With DFT-r2SCAN, we obtain for a Sc₃HfPd₄(112̄0) slab (No. 166) (film thickness 6.9 Å) a WF of 3.65 eV.
Calculations on a neutral Ge vacancy (site 2 of 5) in Ge₅Si (No. 4) (24-atom supercell) with DFT-r2SCAN yield a mean radial shift ⟨Δr⟩ of the defect's first neighbours (negative if inward) of -0.145 Å and a largest displacement of a host atom of 0.302 Å.
Calculations on a C substitutional on Si in zircon (ZrSiO₄) (1/6 substitution) with TM yield a calculated width of the largest electronic gap close to EF of 4.249 eV and a calculated gap between the highest occupied and lowest unoccupied levels of 4.249 eV. Experiment gives undoped ZrSiO4 (I41/amd) a band gap of 7.1 eV (estimate from synchrotron-excited luminescence spectra).
With DFT-r2SCAN, we obtain for a Zr substitutional on Sc (10-fold site) in Sc₂PdZn₅ (No. 11) (1/8 substitution) a N(E) within ~0.4 eV of EF of 0.435 states/eV per atom.
Calculations on a La₄AgAl(110) slab (No. 123) (film thickness 10.9 Å) with DFT-r2SCAN yield a mean distance to the closest neighbouring atom of 3.203 Å, a height difference between the highest and lowest nuclei in the film of 8.500 Å and a min. internuclear distance of 3.153 Å.
Calculations on a Hg substitutional on Ag in AgCNS (No. 58) (1/8 substitution) with BLYP (remark: doubtful: it includes the strain energy of another functional's geometry) yield a substitution energy E_sub of 1.28 eV.
With DFT (LDA), we obtain for K₂SCl₄Br₂ (No. 87) (remark: doubtful: it includes the strain energy of another functional's geometry) a ΔHf of -1.19 eV per atom.
With DFT-r2SCAN, we obtain for a WMoC(101̄0) slab (No. 164) (film thickness 7.9 Å) a mean distance to the closest neighbouring atom of 2.079 Å, a height difference between the highest and lowest nuclei in the film of 6.438 Å and a min. internuclear distance of 2.021 Å.
Calculations on a (110)-oriented slab of PtAuGa₂ (roughly 9 angstroms thick, using the ordered phase's crystallographic axes, outermost gallium atoms replaced by aluminum) with DFT-HSE06 yield a calculated Eg of 0.00 eV.
Calculations on a ScPd₄Au₅(001) slab (No. 2) (film thickness 12.1 Å) with MACE-MPA-0 (machine-learned potential) yield a surface energy per unit area of 1.12 J/m^2.
With DFT-r2SCAN, we obtain for NaAlPo2 (I4/mcm) (remark: doubtful) a directionally averaged hole effective mass (harmonic mean) of 0.616 mₑ.
Calculations on Ta₂Ir₂Au (No. 127) with TASK yield a N(E) within ~0.4 eV of EF of 0.511 states/eV per atom.
Calculations on a V₃Cu(010) slab (No. 65) (film thickness 3.9 Å) with DFT-PBEsol yield a N(E) within ~0.2 eV of EF of 1.280 states/eV per atom.
With DFT-HSE06, we obtain for a PtIn₅(100) slab (No. 140) (film thickness 3.5 Å) a calculated Eg of 0.00 eV.
With DFT-PBEsol, we obtain for Zr₄RhGe (No. 97) a N(E) within ~0.2 eV of EF of 0.967 states/eV per atom, a GH of 36.04 GPa, an isotropic Young's modulus in the Voigt–Reuss–Hill (VRH) scheme of 99.28 GPa, a second-order elastic constant C11 of 196.8 GPa, a second-order elastic constant C12 of 105.3 GPa and a second-order elastic constant C13 of 112.9 GPa.
Calculations on SrMgO₂ (No. 152) with DFT-PBEsol yield a K0 of 92 GPa.
With DFT-PBEsol, we obtain for CaZn₂Sn₂ (No. 139) a lowest Γ-point phonon frequency excluding acoustic modes (imaginary reported as negative) of 47.32 1/cm.
Calculations on a ZrGa₂Al(100) slab (No. 119) (film thickness 7.7 Å) with DFT-r2SCAN yield a calculated Eg of 0.00 eV.
Calculations on the (0001) surface of Sc4Pd2Al (R-3m) (7.3 Å film) with DFT (LDA) yield a N(E) within ~0.2 eV of EF of 0.859 states/eV per atom.
Calculations on an ordered Sr₀.₈Ca₀.₂O(110) slab (No. 87) (film thickness 22.6 Å) with r²SCAN-L (remark: doubtful: it includes the strain energy of another functional's geometry) yield a surface energy per unit area of 1.00 J/m^2.
Calculations on CaCuAu₃Al₈ (No. 12) with DFT-r2SCAN yield a ΔHf of -0.33 eV per atom.
Calculations on Sr₈Sb₅Te (No. 82) with DFT-r2SCAN yield a N(E) within ~0.4 eV of EF of 0.563 states/eV per atom.
Calculations on Ti₃Pt₃Ge₂Si (No. 44) with DFT-r2SCAN (remark: doubtful) yield a CBM effective mass of 0.56 mₑ.
With DFT-HSE06, we obtain for a Cu₂HgGeSSe₃(010) slab (No. 8) (film thickness 12.1 Å) (remark: doubtful: it includes the strain energy of another functional's geometry) a surface energy per unit area of 0.39 J/m^2.